Simulation summary

According to CHGNet 0.3.0 (machine-learned potential), ordered NaTa0.5Nb0.5O3 (R3) (+1% biaxial strain in the (0001) plane) has an energy difference ΔE with respect to the unstrained lattice of 1.394 meV/atom and a mean in-plane normal stress in the tension-positive convention of 1.807 GPa. At the PW91 level, niobium nitride (P-62m) shows a cell volume per atom of 12 Å³/atom. When NbN (Fm-3m) is measured, the volume is 10.52 Å³/atom (diffraction). According to DFT-PBE, wurtzite indium antimonide (-1.6% biaxial strain in the (0001) plane) has a cell length a of 4.606 Å, a c of 7.761 Å, a calculated density of 5.509 g cm⁻³, a mean nearest-neighbour (NN) spacing of 2.844 Å, a minimum first-shell coordination distance d_min of In of 2.844 Å and a maximum first-shell bond length around indium of 2.874 Å. As measured, InSb (P63mc) has a = 4.571, c = 7.522 Å (nanostructure, X-ray diffraction). As measured, unstrained InSb (F-43m) has a density of 5.775 g/cm³ (298 K). At the RPBE level, AuZr2 (I4/mmm) (on the lattice of CuZr2) shows a Fermi velocity averaged over the Fermi surface of 4.512 10⁵ m/s.